| crystal | space group | case | method | remark | result | measured |
|---|---|---|---|---|---|---|
| AuSn₄Sb₂ | C2/m | (110) face, t_film = 7.9 Å | DFT-r2SCAN | - | density of states within about 0.2 eV of the Fermi energy 0.326 states/eV per atom | - |
| Mg₆La₂Ge₃ | - | slab cut parallel to the (101̄0) plane, slab thickness of about 7 Å, indexed in the ordered cell, Ge atoms nearest the surface replaced with Pb | DFT-r2SCAN | - | WF 3.78 eV | - |
| CrPd₂O₆ | - | two-dimensional (2D) nanosheet | PBEsol+SOC | - | largest single-site spin moment (m_max) 2.000 μ_B; largest magnitude of the atomic orbital moment μL 0.055 μ_B | - |
| WMo₉Ge₄Si₂ | P1 | neutral vacant Mo site (VMo) (site 2 of 8), 32-site supercell, all Δμ = 0 relative to the elemental phases | DFT-r2SCAN | - | energy of formation 1.18 eV | - |
| La₄CSe₃ | P2/c | neutral vacant La site (VLa) (next to 2 C and 4 Se), 32-site supercell, all Δμ = 0 relative to the elemental phases | DFT-r2SCAN | - | energy of formation 2.93 eV | - |
| NaAg4Cl5 | I4/mmm | - | DFT-r2SCAN | - | enthalpy of formation -0.92 eV/atom | - |
| PtCu₄ | I4/m | (001) face, t_film = 3.7 Å | DFT-HSE06 | doubtful: it includes the strain energy of another functional's geometry | surface energy γ 1.51 J/m^2 | - |
| CuC₄N₂H₄Cl₂ | - | Hg on the Cu site (HgCu) in a sheet, on 1 of 4 sublattice sites | DFT-PBEsol | doubtful: the cells may be in different spin or electronic states, so their differences needn't come from the stated change | ionization potential 5.49 eV | - |
| Co₃In₇ | Im3̄m | neutral vacant In site (VIn) (4-fold site), In-rich limit, 40-atom supercell | PET-OMat-S (machine-learned potential) | - | energy of formation 1.99 eV | - |
| CdSn3Se4 | R-3m | (10-10) surface, 3.6 Å film | DFT (LDA) | doubtful: it includes the strain energy of another functional's geometry | surface energy γ 0.49 J/m^2 | - |
| Ag₂Cu₇ | Immm | - | DFT-r2SCAN | - | cell volume per atom 12.8 Å^3/atom | - |
| ScGaAl₂O₆ | P3̄m1 | (101̄0) face, t_film = 5.4 Å | DFT-r2SCAN | - | ionization potential 6.65 eV | - |
| fluorite-type PtSn2 | Fm-3m | - | DFT (LDA) | doubtful | density of states within about 0.4 eV of the Fermi energy 0.421 states/eV per atom | - |
| PdFeOTe | P4/nmm | (101) face, t_film = 7.0 Å | DFT-PBEsol | - | WF 4.62 eV | - |
| LiSr2AgO4 | P4/mmm | neutral O interstitial, 32-atom cell, from the pure elements | DFT-HSE06 | doubtful: it includes the strain energy of another functional's geometry | energy of formation 0.89 eV | - |
| MgScS₂ | R3̄m | - | DFT (LDA) | - | density of states within about 0.2 eV of the Fermi energy 0.446 states/eV per atom; average Fermi velocity 4.379 10⁵ m/s | - |
| Al6P5As | C2 | - | r²SCAN+D3(BJ)-ATM | - | computed band gap 1.78 eV | - |
| KAuO₂ | Cmcm | (100) face, t_film = 6.5 Å | DFT-HSE06 | - | average nearest-neighbor distance 2.141 Å; height difference between the highest and lowest nuclei in the film 4.299 Å; min. internuclear distance 1.987 Å | - |
| Zr₈C₅N₃ | R3̄m | - | DFT-r2SCAN | - | density of states within about 0.4 eV of the Fermi energy 0.226 states/eV per atom | - |
| Zr₂Ti₄NbN₇ | R3̄m | - | DFT-PBEsol | - | enthalpy of formation -1.79 eV/atom | - |
| BaHgSe₂ | Pmc2₁ | S on the Se site (SSe) (site 4 of 4), on 1 of 16 sublattice sites | DD-r²SCANH | - | computed widest gap in the density of states around EF 1.865 eV; computed gap between the highest occupied and lowest unoccupied levels 1.865 eV | undoped BaHgSe2 (Pmc21): band gap 1.56 eV (optical diffuse reflectance spectroscopy) |
| LaPdSi2 | Cmcm | - | SCAN+rVV10 | - | density of states within about 0.4 eV of the Fermi energy 0.369 states/eV per atom | - |
| TaMn2Al | Fm-3m | - | DFT-PBEsol | - | density of states within about 0.4 eV of the Fermi energy 0.775 states/eV per atom; spin polarization near the Fermi level -72.69 %; largest single-site spin moment (m_max) 1.130 μ_B; E_MCA (positive: easy axis, negative: easy plane) 0.000 meV atom⁻¹; Ku 0.000 MJ/m³; orbital magnetic moment of the most magnetic element 0.021 μ_B | - |
| YB₂C₂ | I4/mcm | (101) face, t_film = 10.6 Å | DFT-r2SCAN | - | WF 3.08 eV | - |